Simulation summary

AgF$_6$MnRb$_2$ in Fm$\bar{3}$m, +0.8% uniaxial deformation along [111]
functional: PET-OMat-S (machine-learned potential)
volume: 16.8 A^3/atom

ScGa2N3 in P3m1
functional: LDA
volume: 12.1 A^3/atom

C$_3$SiSn$_4$ in Pmm2
functional: r²SCAN
volume: 19.0 A^3/atom

SbSe$_4$V in P$\bar{6}$m2, ferromagnetically ordered
functional: LDA
volume: 21.2 A^3/atom

ordered In$_{0.25}$Al$_{0.75}$Sb in Pmm2, (100) biaxial strain, ε = -2.25%
functional: PBE+D3(BJ)
volume: 29.8 A^3/atom

CNTiZr in P4/mmm
functional: revTPSS
volume: 11.3 A^3/atom

La$_2$O$_6$PbZr in R32
functional: MACE-MPA-0 (machine-learned potential)
volume: 17.3 A^3/atom

CeLaMg$_2$ in Fm$\bar{3}$m
functional: PET-OMat-S (machine-learned potential)
volume: 29.9 A^3/atom

Sc2Ti2O7 in Fd-3m
functional: MACE-MPA-0 (machine-learned potential)
volume: 10.9 A^3/atom

anatase-type tin(IV) oxide in I4$_1$/amd
functional: GGA-PBEsol
volume: 13.8 A^3/atom
measured: SnO2 (P42/mnm): volume = 11.91 Å³/atom (diffraction)

ordered CdS$_{0.5}$Se$_{0.5}$ in P3m1
functional: GGA-PBEsol
volume: 26.5 A^3/atom

CoNi$_3$Si$_8$ in Cmmm
functional: PET-MAD-S 1.6 (machine-learned potential)
volume: 12.7 A^3/atom

Ga$_9$Ni$_2$Sr in P6/mmm
functional: GGA-PBE
volume: 18.3 A^3/atom

Ge$_2$O$_6$TiZr in Fm$\bar{3}$m
functional: MACE-MPA-0 (machine-learned potential)
volume: 13.0 A^3/atom

rock-salt tantalum(IV) carbide in Fm$\bar{3}$m
functional: GGA-PBE
volume: 11.2 A^3/atom
measured: volume = 11.04 Å³/atom (diffraction)

PbSbAsO6 in P312
functional: LDA
volume: 13.3 A^3/atom

ScAlN2 in P3m1
functional: r²SCAN
volume: 12.4 A^3/atom

FScSr$_2$Te$_3$ in I4mm, P = 3 GPa
functional: GGA-PBE
volume: 31.3 A^3/atom

cubic SrRuO3 in Pm-3m, at 2.5 GPa
functional: r²SCAN
remark: doubtful
volume: 12.1 A^3/atom
measured: SrRuO3 (Pnma) at ambient pressure: volume = 12.08 Å³/atom (diffraction)

AlO$_8$Sn$_2$V in I$\bar{4}$
functional: PET-MAD-S 1.6 (machine-learned potential)
volume: 10.3 A^3/atom

c-boron nitride, +2.4% uniaxial deformation along [110]
functional: non-SCC DFTB (tight binding)
volume: 6.5 A^3/atom
measured: unstrained BN (F-43m): volume = 5.91 Å³/atom (diffraction)

CrMo$_2$N$_6$Zr$_3$ in P3m1
functional: GGA-PBEsol
remark: not the ground state
volume: 10.7 A^3/atom

Ni4GeSi3 in R3
functional: MACE-MPA-0 (machine-learned potential)
volume: 11.7 A^3/atom

Fe$_2$LaO$_6$Sb in R3
functional: GGA-PBEsol
volume: 11.4 A^3/atom

ordered Hf$_{0.5}$Ti$_{0.5}$O$_2$ in Pc
functional: SevenNet-l3i5 (machine-learned potential)
volume: 11.0 A^3/atom

dinickel boride in I4/mcm, (100) biaxial strain, ε = -2%
functional: PET-OMAD-S (machine-learned potential)
volume: 8.3 A^3/atom
measured: unstrained Ni2B (I4/mcm): volume = 8.82 Å³/atom (diffraction)

ordered InSe$_{0.5}$S$_{0.5}$ in P$\bar{6}$m2, P = 0.5 GPa
functional: PBE+D3(BJ)
volume: 27.3 A^3/atom

TiMoH in Cm
functional: GGA-PBEsol
volume: 11.1 A^3/atom

AgBr$_4$KPd in Pmmm
functional: PET-MAD-S 1.6 (machine-learned potential)
volume: 29.7 A^3/atom

CoGeNiSi in Pmc2$_1$, -3% uniaxial deformation along [100]
functional: LDA
volume: 11.9 A^3/atom

BaSrTi2O6 in P4/mmm, at 12 GPa
functional: LDA
volume: 11.3 A^3/atom

CdNa$_2$Se$_4$Sn in C2/m, (010) biaxial strain, ε = -0.75%
functional: GGA-PBEsol
volume: 23.5 A^3/atom